Simulation summary

CrTiCN (#160)
functional: PBEsol
remark: not the ground state
cell parameter a: 2.959 angstrom
length of lattice vector c: 14.17 angstrom
mass density: 5.833 g/cm^3
average nearest-neighbor distance: 2.047 angstrom
smallest first-neighbour distance of nitrogen: 2.084 angstrom
maximum first-shell bond length around nitrogen: 2.098 angstrom

YCr4As2 (#58)
functional: PBE
cell parameter a: 6.821 angstrom
b: 7.662 angstrom
length of lattice vector c: 4.005 angstrom

Gd3MnFeC6 (P63/m)
functional: PBE+U
cell parameter a: 8.140 angstrom
length of lattice vector c: 5.031 angstrom

PI3 (#148)
functional: r2SCAN+D3(BJ)
cell parameter a: 7.112 angstrom
length of lattice vector c: 21.69 angstrom
mass density: 4.316 g/cm^3
average nearest-neighbor distance: 2.489 angstrom
smallest first-neighbour distance of phosphorus: 2.489 angstrom
maximum first-shell bond length around phosphorus: 2.489 angstrom
expt.: PI3 (hexagonal, P63): density 4.18 g/cm³ (X-ray density)

NbWMo2 (P2/m), +1% biaxial strain in the (001) plane
functional: PBE
cell parameter a: 2.799 angstrom
b: 4.553 angstrom
length of lattice vector c: 5.278 angstrom
mass density: 11.75 g/cm^3
average nearest-neighbor distance: 2.751 angstrom
smallest first-neighbour distance of niobium: 2.760 angstrom

TaNbN (#8), -0.8% biaxial strain in the (001) plane
functional: PBEsol
cell parameter a: 5.219 angstrom
b: 9.041 angstrom
length of lattice vector c: 4.971 angstrom
mass density: 12.23 g/cm^3
average nearest-neighbor distance: 2.134 angstrom
smallest first-neighbour distance of tantalum: 2.126 angstrom

Mo6CoAg (#200)
functional: PBEsol
cell parameter a: 4.912 angstrom
mass density: 10.40 g/cm^3
average nearest-neighbor distance: 2.470 angstrom
smallest first-neighbour distance of cobalt: 2.729 angstrom
maximum first-shell bond length around cobalt: 2.729 angstrom

Hf4ZrC2N3 (#44)
functional: PBE
cell parameter a: 3.265 angstrom
b: 4.589 angstrom
length of lattice vector c: 16.30 angstrom
mass density: 11.85 g/cm^3
average nearest-neighbor distance: 2.271 angstrom
smallest first-neighbour distance of zirconium: 2.295 angstrom

NaNbF3 (#221), at 12 GPa
functional: PBE
cell parameter a: 4.103 angstrom
mass density: 4.157 g/cm^3
average nearest-neighbor distance: 2.221 angstrom
average nearest-neighbor distance at the 12-coordinate Na site: 2.901 angstrom

Ru4PtCu4Al3 (#8), -2% biaxial strain in the (001) plane
functional: PBE
cell parameter a: 8.026 angstrom
b: 4.678 angstrom
length of lattice vector c: 8.666 angstrom
mass density: 9.723 g/cm^3
average nearest-neighbor distance: 2.410 angstrom
smallest first-neighbour distance of platinum: 2.398 angstrom

AlGa2N3 (#36), +2.4% uniaxial strain along [010]
functional: PBEsol
cell parameter a: 9.404 angstrom
b: 5.596 angstrom
length of lattice vector c: 5.105 angstrom
mass density: 5.154 g/cm^3
average nearest-neighbor distance: 1.915 angstrom
smallest first-neighbour distance of nitrogen: 1.894 angstrom

In2GaAlO4 (P-31m), -1.5% biaxial strain in the (0001) plane
functional: PBE
cell parameter a: 5.096 angstrom
length of lattice vector c: 13.19 angstrom
mass density: 6.556 g/cm^3
average nearest-neighbor distance: 2.035 angstrom
smallest first-neighbour distance of indium: 2.289 angstrom
maximum first-shell bond length around indium: 2.291 angstrom

Ti2CN (#166), +3% uniaxial strain along [1-100]
functional: PBE
cell parameter a: 3.097 angstrom
length of lattice vector c: 14.81 angstrom
mass density: 5.019 g/cm^3
average nearest-neighbor distance: 2.146 angstrom
smallest first-neighbour distance of nitrogen: 2.149 angstrom
maximum first-shell bond length around nitrogen: 2.199 angstrom

ScNbO4 (#115), at 9 GPa
functional: PBEsol
cell parameter a: 3.444 angstrom
length of lattice vector c: 5.045 angstrom
mass density: 5.601 g/cm^3
average nearest-neighbor distance: 1.997 angstrom
smallest first-neighbour distance of oxygen: 1.964 angstrom
maximum first-shell bond length around oxygen: 2.030 angstrom

ZrMoO4F2 (#47)
functional: PBE
cell parameter a: 3.908 angstrom
b: 4.153 angstrom
length of lattice vector c: 7.943 angstrom
mass density: 3.724 g/cm^3
average nearest-neighbor distance: 1.932 angstrom

β-Zn2V2O7 (C2/m), -3.6% uniaxial strain along [100]
functional: r²SCAN
cell parameter a: 6.265 angstrom
b: 8.617 angstrom
length of lattice vector c: 5.006 angstrom
mass density: 4.345 g/cm^3
average nearest-neighbor distance: 1.775 angstrom
smallest first-neighbour distance of vanadium: 1.705 angstrom

Ge5Si (P3m1), -1% biaxial strain in the (0001) plane
functional: PBEsol
cell parameter a: 3.951 angstrom
length of lattice vector c: 9.801 angstrom
mass density: 4.904 g/cm^3
average nearest-neighbor distance: 2.420 angstrom
smallest first-neighbour distance of silicon: 2.403 angstrom
maximum first-shell bond length around silicon: 2.413 angstrom

CoPt2NiAl4 (I4mm), -1% biaxial strain in the (001) plane
functional: PBEsol
cell parameter a: 3.991 angstrom
length of lattice vector c: 13.05 angstrom
mass density: 9.836 g/cm^3
average nearest-neighbor distance: 2.511 angstrom
smallest first-neighbour distance of aluminum: 2.485 angstrom
maximum first-shell bond length around aluminum: 3.291 angstrom

AuFeOS (R3m), +2.4% biaxial strain in the (0001) plane
functional: rev-vdW-DF2
cell parameter a: 2.933 angstrom
length of lattice vector c: 24.27 angstrom
mass density: 8.288 g/cm^3
average nearest-neighbor distance: 2.264 angstrom
smallest first-neighbour distance of iron: 1.942 angstrom
maximum first-shell bond length around iron: 1.942 angstrom

MoVS4 (#187), at 1 GPa
functional: rev-vdW-DF2
cell parameter a: 3.154 angstrom
length of lattice vector c: 11.90 angstrom
mass density: 4.457 g/cm^3
average nearest-neighbor distance: 2.375 angstrom
smallest first-neighbour distance of molybdenum: 2.404 angstrom
maximum first-shell bond length around molybdenum: 2.404 angstrom

thortveitite-type Mn2P2O7, +1% biaxial strain in the (100) plane
functional: LDA
cell parameter a: 6.515 angstrom
b: 8.528 angstrom
length of lattice vector c: 4.559 angstrom
mass density: 3.822 g/cm^3
average nearest-neighbor distance: 1.640 angstrom
smallest first-neighbour distance of manganese: 2.091 angstrom
expt.: Mn2P2O7 (C2/m): a = 6.62, b = 8.578, c = 4.538 Å (powder, 296 K, X-ray diffraction, on the paper's own axes); unstrained Mn2P2O7 (C2/m): density 3.707 g/cm³ (298 K)

Co2GaAlO5 (P63/mmc)
functional: PBE+U
cell parameter a: 3.187 angstrom
length of lattice vector c: 22.57 angstrom

Fe3SnSi (#160), -1% biaxial strain in the (0001) plane
functional: PBE
cell parameter a: 5.074 angstrom
length of lattice vector c: 19.07 angstrom
mass density: 7.363 g/cm^3
average nearest-neighbor distance: 2.469 angstrom
smallest first-neighbour distance of silicon: 2.453 angstrom
maximum first-shell bond length around silicon: 2.544 angstrom

NaWO3 (#221)
functional: PBEsol
cell parameter a: 3.884 angstrom
mass density: 7.224 g/cm^3
average nearest-neighbor distance: 2.103 angstrom
expt.: a = 3.838 Å (cubic perovskite type)

Zn8S7Se (P3m1), +1% uniaxial strain along [0001]
functional: LDA
cell parameter a: 3.756 angstrom
length of lattice vector c: 24.89 angstrom
mass density: 4.513 g/cm^3
average nearest-neighbor distance: 2.305 angstrom
smallest first-neighbour distance of selenium: 2.366 angstrom
maximum first-shell bond length around selenium: 2.415 angstrom

Co8Sb3As (#99), spins ferromagnetic
functional: PBEsol
cell parameter a: 3.704 angstrom
length of lattice vector c: 11.87 angstrom
mass density: 9.298 g/cm^3
average nearest-neighbor distance: 2.459 angstrom

RhCo (#166), -3% biaxial strain in the (0001) plane
functional: PBE
cell parameter a: 2.562 angstrom
length of lattice vector c: 12.92 angstrom
mass density: 10.98 g/cm^3
average nearest-neighbor distance: 2.562 angstrom
smallest first-neighbour distance of rhodium: 2.562 angstrom
maximum first-shell bond length around rhodium: 2.612 angstrom

VSe (#63), +1% biaxial strain in the (001) plane
functional: PBEsol
cell parameter a: 3.816 angstrom
b: 6.012 angstrom
length of lattice vector c: 5.871 angstrom
mass density: 6.406 g/cm^3
average nearest-neighbor distance: 2.555 angstrom
smallest first-neighbour distance of selenium: 2.555 angstrom

Ga6PN5 (#157), +0.5% biaxial strain in the (0001) plane
functional: PBEsol
cell parameter a: 5.729 angstrom
length of lattice vector c: 5.352 angstrom
mass density: 5.668 g/cm^3
average nearest-neighbor distance: 1.986 angstrom
smallest first-neighbour distance of phosphorus: 2.275 angstrom
maximum first-shell bond length around phosphorus: 2.298 angstrom

TaWS3Se (P3m1)
functional: r2SCAN+D3(BJ)
cell parameter a: 3.279 angstrom
length of lattice vector c: 12.44 angstrom
mass density: 7.742 g/cm^3
average nearest-neighbor distance: 2.456 angstrom

BaZr3O6 (R32), at 5 GPa
functional: PBEsol
cell parameter a: 5.932 angstrom
length of lattice vector c: 12.98 angstrom
mass density: 6.385 g/cm^3
average nearest-neighbor distance: 2.106 angstrom
smallest first-neighbour distance of oxygen: 2.028 angstrom
maximum first-shell bond length around oxygen: 2.251 angstrom

MnRuPtGa (#216)
functional: PBE
cell parameter a: 6.104 angstrom
mass density: 12.29 g/cm^3
average nearest-neighbor distance: 2.643 angstrom